Calculated properties

formula	space group	functional	remark	result	measured
ZrO2	Pca21	G0W0 with the Bethe-Salpeter equation (from r2SCAN)	estimated for the indirect exciton, with the direct one at 5.38 eV	calculated optical band gap (G0W0-BSE) 5.23 eV	ZrO2 (phase not stated): band gap = 5.8 eV (indirect)
zircon-type YAsO₄	-	G0W0 with the Bethe-Salpeter equation (from r2SCAN)	-	calculated optical band gap (G0W0-BSE) 6.51 eV; lowest zero-momentum exciton energy E_X (G0W0/BSE) 6.51 eV; calculated exciton binding energy included in the optical gap 0.76 eV	-
orthorhombic Y₂TiO₅	-	G0W0 with the Bethe-Salpeter equation (from r2SCAN)	estimated for the indirect exciton, with the direct one at 4.95 eV	calculated optical band gap (G0W0-BSE) 4.77 eV	-
SrAl2O4	P21	G0W0 with the Bethe-Salpeter equation (from r2SCAN)	-	calculated optical band gap (G0W0-BSE) 6.57 eV; lowest zero-momentum exciton energy E_X (G0W0/BSE) 6.65 eV; calculated exciton binding energy included in the optical gap 0.76 eV	band gap = 6.5 eV
Y3AlO6	Cmc21	G0W0 with the Bethe-Salpeter equation (from r2SCAN)	estimated for the indirect exciton, with the direct one at 6.21 eV	calculated optical band gap (G0W0-BSE) 6.07 eV	-
AlTaO₄	C2/m	G0W0 with the Bethe-Salpeter equation (from r2SCAN)	estimated for the indirect exciton, with the direct one at 5.71 eV	calculated optical band gap (G0W0-BSE) 5.40 eV	-
L-SbOF	Pnma	G0W0 with the Bethe-Salpeter equation (from r2SCAN)	estimated for the indirect exciton, with the direct one at 5.13 eV	calculated optical band gap (G0W0-BSE) 4.75 eV	-
β-HfMo₂O₈	-	G0W0 with the Bethe-Salpeter equation (from r2SCAN)	estimated for the indirect exciton, with the direct one at 3.99 eV	calculated optical band gap (G0W0-BSE) 3.89 eV	-
alpha-SrGe(PO₄)₂	-	G0W0 with the Bethe-Salpeter equation (from r2SCAN)	estimated for the indirect exciton, with the direct one at 7.03 eV	calculated optical band gap (G0W0-BSE) 6.86 eV	-
wurtzite-derived Zn₃MoN₄	-	G0W0 with the Bethe-Salpeter equation (from r2SCAN)	estimated for the indirect exciton, with the direct one at 3.28 eV	calculated optical band gap (G0W0-BSE) 3.04 eV	-
zabuyelite (Li2CO3)	C2/c	G0W0 with the Bethe-Salpeter equation (from r2SCAN)	estimated for the indirect exciton, with the direct one at 6.18 eV	calculated optical band gap (G0W0-BSE) 6.04 eV	optical gap = 7.5 eV (roughly, between 7.1 and 7.6 eV by the onset's assumed shape, at 295 K, by reflection electron energy loss spectroscopy)
MgCd₂S₃	Cmc2₁	G0W0 with the Wannier-Mott model (from r2SCAN)	with the binding by the Wannier-Mott model	calculated optical band gap (G0W0-BSE) 3.35 eV; lowest zero-momentum exciton energy E_X (G0W0/BSE) 3.35 eV	-